{"compound": "V₃IrNi₃Si₅", "space_group": "R3m", "method": "PBEsol", "magnetization M [μ_B/atom]": 0.08}
{"compound": "CrMnPt6", "space_group": "P4/mmm", "method": "PBEsol", "magnetization M [μ_B/atom]": 0.84}
{"compound": "Cr₂PdS₆", "space_group": "P3̄1m", "system": "at 2 GPa", "method": "vdW-DF2", "magnetization M [μ_B/atom]": 0.50}
{"compound": "MnC₁₈N₅H₁₆O₄", "space_group": "P1̄", "system": "+4.5% uniaxial strain along [001]", "method": "rev-vdW-DF2", "magnetization M [μ_B/atom]": 0.09}
{"compound": "BaEu₂Cu₆Al₃", "space_group": "C2/m", "system": "+2.4% biaxial strain in the (010) plane", "method": "HSE06", "magnetization M [μ_B/atom]": 1.26}
{"compound": "PuIn₃", "space_group": "P4/mmm", "system": "+2.4% biaxial strain in the (001) plane, other dimensions held", "method": "r2SCAN", "remark": "not the ground state", "magnetization M [μ_B/atom]": 0.00}
{"compound": "NiFe", "space_group": "P42/mmc", "system": "started as P42/mmc", "method": "LDA", "magnetization M [μ_B/atom]": 1.57, "measured": "Fe0.5Ni0.5 (alloy, Fm-3m): saturation moment per atom 1.69 μB (experimental value quoted from Swartzendruber et al.)"}
{"compound": "Cr₂NiZn", "space_group": "P4/mmm", "method": "r2SCAN", "magnetization M [μ_B/atom]": 0.00}
{"compound": "VMnCoPd", "space_group": "Pmmm", "system": "on the lattice of VMnCoNi", "method": "PBEsol", "remark": "doubtful", "magnetization M [μ_B/atom]": 0.30}
{"compound": "HgMnH₆", "space_group": "C2/m", "method": "vdW-DF-cx+SOC", "magnetization M [μ_B/atom]": 0.37}
{"compound": "α-iron(III) oxide", "space_group": "R3̄c", "method": "HSE06", "magnetization M [μ_B/atom]": 2.00, "measured": "saturation moment per atom 0.002 μB (α (hematite), in a saturating field, along perpendicular to [111], weak ferromagnetic moment of canted antiferromagnet)"}
{"compound": "MnNi₇", "space_group": "I4/mmm", "system": "on the lattice of MnFe7", "method": "PBEsol", "magnetization M [μ_B/atom]": 0.81}
{"compound": "Pt7Ni4", "space_group": "P-1", "method": "OFR2", "magnetization M [μ_B/atom]": 0.47}
{"compound": "Mn₂IrCo₂PdGa₂", "space_group": "P4̄m2", "system": "at 8 GPa", "method": "optB86b-vdW", "magnetization M [μ_B/atom]": 1.13}
{"compound": "CaVF₅", "space_group": "Immm", "method": "PBEsol", "remark": "not the ground state; doubtful: it relaxed to a cell whose proportions differ from the given one's by over 8%", "magnetization M [μ_B/atom]": 0.00}
{"compound": "LaCrO3", "space_group": "Imma", "method": "ωB97X", "magnetization M [μ_B/atom]": 0.00}